{"formula": "SrPbHfTiO6", "sg": "I-4, no. 82", "xc": "LDA", "remark": "doubtful: the cell and its end members may not have kept one structure", "mixing energy relative to Sr2HfTiO6 and Pb2HfTiO6 in the I4/m structure [meV/atom]": -0.731}
{"formula": "Nb3Mo3Al2C4", "sg": "P-3m1, no. 164", "case": "Mo-site Ti (6-fold site), 16.7% Ti", "xc": "LDA", "near-Fermi-level density of states (DOS, window half-width ≈ 0.4 eV) [states/eV per atom]": 0.439}
{"formula": "Hf3TiS8", "sg": "P2/m", "case": "sheet, 2 layers", "xc": "rev-vdW-DF2", "EA [eV]": 5.7}
{"formula": "(10-10)-oriented hcp hafnium surface", "case": "5.5 Å film", "xc": "GGA-PBE", "computed electronic band gap [eV]": 0.0, "measured": "bulk Hf (hcp, P63/mmc): band gap = 0 eV (a metal, no gap)"}
{"formula": "(11-20)-oriented CoNi surface", "sg": "R-3m, no. 166", "case": "3.7 Å film", "xc": "GGA-PBEsol", "net magnetic moment μ [μB per atom]": 1.3}
{"formula": "MgGeN2", "sg": "P3m1", "case": "(11-20) surface, 11.2 Å film", "xc": "GGA-PBEsol", "EA [eV]": 4.1}
{"formula": "(010)-oriented PtPdSi2 surface", "sg": "Pmc2_1, no. 26", "case": "6.1 Å film", "xc": "GGA-PBE", "average nearest-neighbor distance [angstrom]": 2.393, "geometric slab thickness excluding atomic radii [angstrom]": 4.785, "minimum distance between any two atoms [angstrom]": 2.361}
{"formula": "10H-lead iodide", "sg": "P3m1, no. 156", "case": "freestanding sheet, 3 layers", "xc": "PBE0@PBE", "computed electronic band gap [eV]": 3.7, "measured": "PbI2 (R-3m): band gap = 2.8 eV (film, 2 layers, scanning tunnelling spectroscopy)"}